DFT results

According to r2SCAN meta-GGA, VMoP2 [P3m1] has an average volume per atom of 13.9 Å³/atom.
According to DFT-LDA, wurtzite magnesium telluride (+3% [1-100] uniaxial strain) has an electron effective mass m* of 0.16 mₑ.
According to GGA-PBE, hR3-calcium disilicide ((0001)-plane biaxial strain: +2.4%) has a frequency of the lowest Γ-point optical mode (negative values denote imaginary frequencies) of 161.5 cm^-1.
According to HSE06 hybrid DFT, hexagonal AlBSb2 [P-6m2] has a calculated band gap of 0.00 eV.
According to PBE0, CdZn3S4 [Pm] has a calculated band gap of 3.45 eV. Experiment gives Cd0.25Zn0.75S (alloy, P63mc) a band gap of 3.2 eV (film, optical absorption).
According to WC, tetragonal SnF2 (tin(II) fluoride) [P4_2/mnm] has a calculated band gap of 2.54 eV.
At the GGA-PBE level, orthorhombic ScFeTa2O8 [Imm2] shows an E_f of -2.65 eV per atom.
According to GGA-PBEsol, orthorhombic CSi7 [Amm2] ((100)-plane biaxial strain: -1.2%) has an electronic DOS in a window of about ±0.2 eV centered on the Fermi energy of 0.116 states/eV per atom, a strain energy of 3.386 meV per atom and an average in-plane stress (σxx + σyy)/2 (tensile > 0) of -2.638 GPa.
According to GLLB-SC, trigonal ordered InSe0.5S0.5 [P3m1] (pressure: 6 GPa) has a calculated direct band gap of 1.521 eV.
According to LAK, Rh3Al [P-6m2] (on the lattice of Co3Al) has an electronic DOS in a window of about ±0.2 eV centered on the Fermi energy of 0.859 states/eV per atom and a mean magnitude of the group velocity on the Fermi surface of 3.815 10⁵ m/s.
At the PET-OMat-S (machine-learned potential) level, trigonal MnCo2 [P-3m1] (-1% [1-100] uniaxial strain) shows a strain energy of 1.205 meV per atom and a uniaxial stress (+ tensile, − compressive) of -3.853 GPa.
According to GGA-PBEsol, cubic Ba2TiPbO6 [Fm-3m] ((001)-plane biaxial strain: -3.6%) has a strain energy of 39.05 meV per atom and an average in-plane stress (σxx + σyy)/2 (tensile > 0) of -13.02 GPa.
At the AM05 level, tetragonal La2CoHfO6 [P4/mmm] shows an electronic DOS in a window of about ±0.2 eV centered on the Fermi energy of 0.176 states/eV per atom, a spin polarisation of the electronic states near the Fermi level of -20.45 % and a maximum atom-resolved spin moment of 0.430 Bohr magnetons.
According to GGA-PBE, tetragonal SrPbZr2O6 [I-42m] has a calculated band gap of 3.40 eV.
According to r²SCAN+D3(BJ), orthorhombic NbReS2Te2 [Pmn2_1] ((001)-plane biaxial strain: +1.2%) has a maximum first-shell bond length around niobium of 2.886 Å and an out-of-plane strain ε⊥ for the (001) orientation of -1.136 %.
According to r²SCAN+rVV10, rhombohedral ordered NaTa0.5Nb0.5O3 [R-3] (remark: doubtful) has a hole effective mass mh* harmonically averaged over directions of 3.582 mₑ.
According to EAM (force field), AgAl3 [P4/mmm] (-1% biaxial strain in the (001) plane) has an average volume per atom of 16.5 Å³/atom.
At the GGA-PBEsol level, rhombohedral BaFe2TiO6 [R3] shows an E_f of -2.16 eV per atom.
According to PW91, monoclinic CoPdSi2 [P2_1] (-1.2% [100] uniaxial strain) has an electronic DOS in a window of about ±0.2 eV centered on the Fermi energy of 0.421 states/eV per atom.
At the MACE-MPA-0 (machine-learned potential) level, cubic Sc3GaN [Pm-3m] shows a bulk modulus of 115 GPa.
At the revPBE level, tetragonal Fe5Pt3Ni2 [P4/mmm] ((100)-plane biaxial strain: -3%) shows a net spin moment of 1.63 μ_B/atom.
At the SevenNet-l3i5+D3(BJ) (machine-learned potential) level, trigonal ordered In0.25Ga0.75Te0.375Se0.625 [P3m1] (pressure: 2 GPa) shows an average volume per atom of 26.5 Å³/atom.
At the PET-OMat-S (machine-learned potential) level, an atomically thin sheet of HfSnS2Te2 (-3% in-plane uniaxial strain perpendicular to the shortest lattice vector) shows a strain energy of 2.890 meV per atom and an in-plane uniaxial stress (+ tensile, − compressive) of -0.787 N/m.
According to GGA-PBE, monoclinic Sr2Hf2Pb2Bi [Cc] (applied [001]–[010] shear of +1.5%) has an average nearest-neighbor distance of 3.056 Å, a shortest bond length from Bi to its first coordination sphere of 3.015 Å and a maximum first-shell bond length around bismuth of 3.410 Å.